Calculated properties

formula, symmetry, case, functional, remark, result, measured
AlIn2N3, Cm, -, PET-OMat-S (machine-learned potential), -, cell volume per atom 14 Å3/atom, -
MoW5, Cmmm, "(010) surface plane, thickness t = 8.9 Å", optB88-vdW, doubtful: it includes the strain energy of another functional's geometry, surface energy 3.4 J/m^2, -
Li2Si, R-3m, "neutral Si vacancy, 24-atom cell", r2SCAN, -, mean density of states in a window of roughly ±0.4 eV centred on EF 0.251 states/eV per atom, -
SnSi5, P3m1, "Mg substituting for Si (site 2 of 5), 1 in 20", PBE+SOC, -, energy of substitution 1.3 eV, -
2H-WS2, P63/mmc, "sheet, 2 layers", r²SCAN+rVV10, -, E_vac − E_CBM 4.0 eV, "WS2 (R3m): electron affinity 3.62 eV (film, 1 layer, inverse photoemission with UPS)"
SbGaSe2Te, Cm, -, PBEsol+D3(BJ), doubtful, mean density of states in a window of roughly ±0.2 eV centred on EF 0.192 states/eV per atom, -
lead metasilicate, Pm-3m, -, PBEsol, doubtful, calculated density 9.200 g/cm3, "PbSiO3 (alamosite, monoclinic, P2/c): density 6.49 g/cm³"
potassium tetrafluoroaluminate, I-4m2, "substitutional Sr on the K site (Sr_K), substitution level 1/8", PET-OMat-S (machine-learned potential), -, energy of substitution -1.2 eV, -
ZnCuNiTi, P4mm, "(110) surface plane, thickness t = 4.3 Å", r²SCAN+rVV10, doubtful: it includes the strain energy of another functional's geometry, surface energy 1.8 J/m^2, -
BaSrCuO3, Pmmn, "(100) surface, 3.7 Å film", PBE, -, mean density of states in a window of roughly ±0.2 eV centred on EF 0.352 states/eV per atom; spin polarisation of the electronic states near the Fermi level 30.14 %, -
rock-salt indium monotelluride, -, "(001) surface plane, thickness t = 6.3 Å", PBE, -, mean nearest-neighbor separation 3.041 Å; slab thickness between the outermost nuclei 3.478 Å; shortest nearest-neighbor distance 3.041 Å, -
Sc3GaN4, Pm-3m, -, LDA, doubtful: it includes the strain energy of another functional's geometry, formation energy per atom -1.8 eV/atom, -
Sn2AgCo, Pmn21, "(100) surface plane, thickness t = 7.8 Å", r2SCAN, doubtful: it includes the strain energy of another functional's geometry, surface energy 0.5 J/m^2, -
Ca3SSe2, P-6m2, "(11-20) surface plane, thickness t = 10.2 Å", PBE, -, IP 4.6 eV, -
Nb2S5, C2, "(100) surface plane, thickness t = 15.6 Å", HSE06+D3(BJ), -, calculated band gap 1.3 eV, -
wurtzite cadmium oxide, P63mc, "(11-20) surface plane, thickness t = 5.5 Å", r²SCAN+rVV10, -, IP 5.9 eV, -
dipotassium molybdate, Fd-3m, "substitutional vanadium on the Mo site, with 25% vanadium", PBE0, -, calculated maximum bandgap in the neighbourhood of the Fermi energy 4.159 eV; calculated ε(lowest unoccupied) − ε(highest occupied) 1.780 eV; net magnetic moment of the simulation cell (spin only) 1 μ_B; largest single-site spin moment (m_max) 0.269 μ_B, -
molybdenum ditelluride, P21/m, "2D sheet, 2 ML", LDA, -, workfunction 4.8 eV, "MoTe2 (1T' (monoclinic), P21/m): work function 4.5 eV (film, UPS)"
thorium disilicide, I41/amd, -, r2SCAN, -, a-axis lattice constant 4.141 Å; unit-cell parameter c 14.38 Å; calculated density 7.767 g/cm3; mean nearest-neighbor separation 2.647 Å; shortest nearest-neighbor distance 2.388 Å, "a = 4.126, c = 14.346 Å (α, ThSi2 type), density 7.96 g/cm³ (α)"
Fe2N, Pbcn, "(001) surface, 4.7 Å film", PBE, -, net magnetization 1.2 μ_B/atom, -
BAlN2, Pmn21, "(100) surface plane, thickness t = 12.7 Å", PBE0@PBE, -, calculated lowest direct bandgap 4.675 eV, -
MoSSe, P-3m1, "substitutional Sb on the Mo site (Sb_Mo), ε_biaxial = -3%, strain plane (0001) in the ordered-cell basis, doping level 1/8", PBE+D3(BJ), doubtful, net magnetic moment of the simulation cell (spin only) 0.250 μ_B; largest single-site spin moment (m_max) 0.041 μ_B, -
ordered Hf0.75Ti0.25C, R-3m, "(11-20) surface plane, thickness t = 6.4 Å", LDA, -, mean nearest-neighbor separation 2.091 Å; slab thickness between the outermost nuclei 4.660 Å; shortest nearest-neighbor distance 2.009 Å, -
titanium orthosilicate, C2/m, "(100) surface plane, thickness t = 8.9 Å", PBE, -, calculated lowest direct bandgap 1.669 eV, -
In2NP, P3m1, "(11-20) surface, 3.8 Å film", PBEsol, -, E_vac − E_CBM 3.8 eV, -
Heusler Co2MnSi, Fm-3m, "(110) surface, 5.9 Å film", LDA, -, mean density of states in a window of roughly ±0.2 eV centred on EF 0.856 states/eV per atom; spin polarisation of the electronic states near the Fermi level 9.45 %; largest single-site spin moment (m_max) 3.671 μ_B, -
ordered CaMg0.5Cd0.5NI, Cmm2, "neutral Mg-on-Ca antisite defect (Mg_Ca), 32-atom host supercell", PBEsol, -, average outward displacement of the defect's nearest neighbors -0.147 Å; largest displacement magnitude among host-lattice atoms 0.147 Å, -
TiSc2SiO7, Cm, "(010) surface plane, thickness t = 13.0 Å", HSE06, -, E_vac − E_CBM 1.8 eV, -
MgZn2O3, P63mc, "Fe substituting for Zn (site 1 of 2), 1 in 12", PBEsol, -, energy of substitution 1.5 eV, -
MnGa4, Im-3m, -, PBE, -, mean density of states in a window of roughly ±0.4 eV centred on EF 0.344 states/eV per atom; largest single-site spin moment (m_max) 1.098 μ_B, "ordered moment 0.8 μB (for Mn, at 1.5 K, by neutron powder diffraction, on a polycrystal)"
ordered Sb2S1.5Se1.5, Pm, "neutral vacancy on the Sb sublattice (V_Sb) (next to 3 S and 3 Se), pure-element reservoirs, 40-atom supercell", LDA, -, energy of formation 2.4 eV, -
ordered Cd0.5Hg0.5S0.5Se0.5, P3m1, -, PBE, doubtful: it includes the strain energy of another functional's geometry, formation energy per atom -0.4 eV/atom, -